Calculated properties

SrZrCu₂Zn₂ (P3̄m1, No. 164) was studied in PET-OMAD-S (machine-learned potential), where its volume equals 19 Å³/atom.
Within PET-OMAD-S (machine-learned potential), Mg4Te7O (R3) is found to have a volume of 26 Å³/atom.
HgZn₅Te₆ (P3m1, No. 156) was studied in PET-MAD-S 1.6+D3(BJ) (machine-learned potential), where its energy of formation equals -0.5 eV/atom.
Within PBEsol, AuGeBi (P3m1, No. 156) is found to have a lowest optical phonon at the zone centre (negative if imaginary) of 79.87 cm⁻¹.
Within PET-OMat-S (machine-learned potential), Zr₂Ir₃Al₂ (R3̄m, No. 166) (on the lattice of Zr2Ir3In2) is found to have a lowest optical phonon at the zone centre (negative if imaginary) of 68.26 cm⁻¹.
Within PBEsol, Mn2CoAl (F-43m) (+1% uniaxial strain along [001]) (remark: doubtful) is found to have a largest spin moment on one atom of 2.414 μB, an energy relative to the unstrained cell of 0.660 meV/atom and a uniaxial stress, positive in tension of 1.867 GPa.
Within PBEsol, CsLiCdTeSe (C222₁, No. 20) is found to have a hole mass (harmonic mean over directions) of 0.490 m_e, a shear modulus (Hill average) of 10.94 GPa, a Young's modulus (Hill average) of 28.08 GPa, a highest zone-centre vibration of the computed cell of 311.3 cm⁻¹, an energy of mixing from CsLiCdTe2 and CsLiCdSe2 in the I-4m2 structure of 9.097 meV/atom and a Poisson's ratio (Hill average) of 0.283.
TaW₃Nb₂ (Cmm2, No. 35) was studied in HSE06, where its energy of formation equals 0.0 eV/atom.
Ag2HgGeS2TeSe (P1) was studied in HSE06, where its volume equals 26 Å³/atom.
Cu₂GaBTe₃Se (P1, No. 1) was studied in HSE06, where its mean distance from Te to its nearest neighbour equals 2.290 Å.
Hf₂Zr₂Se₃S₂Te₃ (Pm, No. 6) was studied in LDA, where its density of states within about 0.4 eV of the Fermi level equals 0.237 states/eV per atom.
Within r2SCAN, Mg₆In₂C (P4/mmm, No. 123) is found to have a phonon-limited resistivity at 300 K of 13 μΩ cm.
Within LDA, BaAg₂ (P6/mmm, No. 191) is found to have a volume of 27 Å³/atom. In experiments on BaAg2 (Imma), the volume is 27.99 Å³/atom (293 K, diffraction).
TlSiP (R3m, No. 160) was studied in r2SCAN, where its energy of formation equals 0.2 eV/atom.
M'-YTaO4 (P2/c) (+3% shear strain between [010] and [100]) was studied in sX-LDA, where its theoretical band gap equals 5.4 eV. In experiments on YTaO4 (P2/c), the optical gap is 5.1 eV (at an unstated temperature, from absorption and luminescence, on a powder).
Within HSE06, KZn2GaSe4 (I-4) is found to have an energy of formation of -0.8 eV/atom.